SnO2 in P42/nmc by B3LYP => computed energy band gap 2.87 eV; vs experimental value: SnO2 (P42/mnm): band gap 3.5 eV (n-type electrode)
half-Heusler TiCoSb in F-43m, +2.4% uniaxial strain along [110] by WC => computed energy band gap 0.97 eV
In8P3As5 in P2 by PBEsol => computed energy band gap 0.00 eV
GaAlPN in Pm by PBE => computed energy band gap 0.20 eV
alpha-V2O5 in Pmmn by WC => computed energy band gap 1.65 eV; vs experimental value: band gap 2.34 eV
Pt2Hf2S7Se in Cm, at the lattice parameters of Hf2Sn2S7Se by PBE0 => computed energy band gap 2.14 eV
SnSc2SrO6 in R32 by r2SCAN => computed energy band gap 1.94 eV
AuAgPb3 in C2, -4.5% uniaxial strain along [001] by PBEsol => computed energy band gap 0.00 eV
K2ClBr in C2/m, under +2.25% shear between [100] and [010] by HSE06 => computed energy band gap 5.84 eV
cinnabar-type mercury selenide in P3221 by GW (G0W0 from PBE) => computed energy band gap 1.70 eV; vs experimental value: HgSe (F-43m): band gap 0.0 eV (zero-gap material)
Te3MoO12 in R-3, +0.5% biaxial strain in the (0001) plane by HSE06@PBE => computed energy band gap 3.15 eV
LiZnN in P4/nmm by PBE => computed energy band gap 0.88 eV; vs experimental value: LiZnN (F-43m): band gap 1.91 eV (at an unstated temperature)
Sn3HfSe6S2, 2D slab by r2SCAN => computed energy band gap 0.60 eV
c-zirconia by GW (G0W0 from PBE) => computed energy band gap 4.65 eV; vs experimental value: band gap 5.8 eV (cubic fluorite, indirect)
AlScN2 in P4/mmm, biaxial ε_∥ = -1%, (110) plane by GW (G0W0 from PBE) => computed energy band gap 1.66 eV
Ge2N2O in Cmc21 by PBEsol => computed energy band gap 2.76 eV